## hexagonal As2MnY6 in P-62m, #189
r2SCAN+rVV10 results
magnetization M: 0.16 μB/atom

## orthorhombic Cr3MoV2 in Cmmm, #65
r²SCAN results
magnetization M: 0.21 μB/atom

## tetragonal AsSeU in P4/nmm, #129
r²SCAN results
magnetization M: 0.89 μB/atom
lab value: saturation moment per atom 0.43 μB (4.2 K, spontaneous moment from easy-axis magnetisation)

## Y3Co7Cu2 in R-3m
r²SCAN results
magnetization M: 0.73 μB/atom

## cubic La4Mn6O19 in I23, #197
r2SCAN+U results
magnetization M: 0.55 μB/atom

## tetragonal Ir3La2NiSi4 in P-4m2, #115
r²SCAN results
magnetization M: 0.00 μB/atom

## tetragonal CCrSr in P4/nmm, #129
r2SCAN+rVV10 results
magnetization M: 0.00 μB/atom

## HfTi6Sn in Amm2
r²SCAN results
magnetization M: 0.55 μB/atom

## orthorhombic CsFeScSe3 in Cmcm, #63
r2SCAN+rVV10 results
magnetization M: 0.00 μB/atom

## orthorhombic LaO3Pt in Pbcm, #57
r²SCAN results
magnetization M: 0.00 μB/atom

## EuNpO3 in Pnma
r2SCAN+U results
magnetization M: 2.00 μB/atom

## trigonal AtBr3Mn2 in P-3m1, #164
r2SCAN+U+rVV10 results
magnetization M: 0.00 μB/atom

## tetragonal F8NpPbTl2 in I-4m2, #119
r2SCAN+U results
magnetization M: 0.25 μB/atom

## orthorhombic CoMg4 in Ibam, #72
r²SCAN results
magnetization M: 0.27 μB/atom

## monoclinic F5KNp in C2/c, #15
r2SCAN+U results
magnetization M: 0.00 μB/atom

## hexagonal MnRu3 in P63/mmc, #194
r²SCAN results
magnetization M: 0.29 μB/atom